formula & symmetry & functional & remark & spin moment of Mn [μB] & experimental value \\
\hline
pyrophanite (MnTiO$_3$) & #148 & optB86b-vdW & - & 3.88 & ordered moment 4.55 μB (powder, for Mn, 4.2 K, neutron diffraction) \\
MnAl$_2$O$_4$ spinel & - & HSE06+D3 & D3 may have made this false & 3.98 & ordered moment 3.3 μB (spinel, for Mn, neutron diffraction) \\